Task: estimate the r²SCAN result for Sr3Hg2P4 [C2/m].
Answer: shear modulus (Hill average) 30.56 GPa, Young's modulus (Hill average) 77.22 GPa, Poisson's ratio (Hill average) 0.263, longitudinal speed of sound in a polycrystal 4.035 km/s, transverse speed of sound in a polycrystal 2.287 km/s and elastic Debye temperature 259.4 K

Task: estimate the GGA-PBEsol result for NaBi2 [Fd-3m].
Answer: density 7.392 g/cm³, mean distance to the nearest neighbour 3.460 Å, lattice constant a 9.254 Å and mean distance from the Na site to its 16 nearest neighbours 3.879 Å

Q: What does r²SCAN give for RbInI4O12 [C2] (+0.5% biaxial strain in the (001) plane)?
A: The mean electron effective mass is 1.61 electron masses.

Q: What does HSE give for ordered Mo0.75W0.25O3 [Cm] (+3% biaxial strain in the (001) plane, other dimensions held)?
A: The calculated smallest direct gap is 3.393 eV.

Q: What does HSE give for Sn6N6TeS2 [P-31m]?
A: The calculated band gap is 0.0 eV.

When MnFe2Si (Fm-3m) is measured, the saturation moment per atom is 0.575 μB (saturation magnetization).
Q: What does r²SCAN give for MnFe2Si [P4_2/mmc]?
A: The net magnetic moment is 0.8 μB per atom.

Task: estimate the GGA-PBEsol result for Hf3NbCN3 [Amm2] (-1% biaxial strain in the (001) plane).
Answer: calculated band gap 0.0 eV

As measured, CaNiN (P42/mmc) has a volume of 14.98 Å³/atom (diffraction).
Task: estimate the GGA-PBEsol result for CaNiN [P4_2/mmc].
Answer: volume 14 Å³ per atom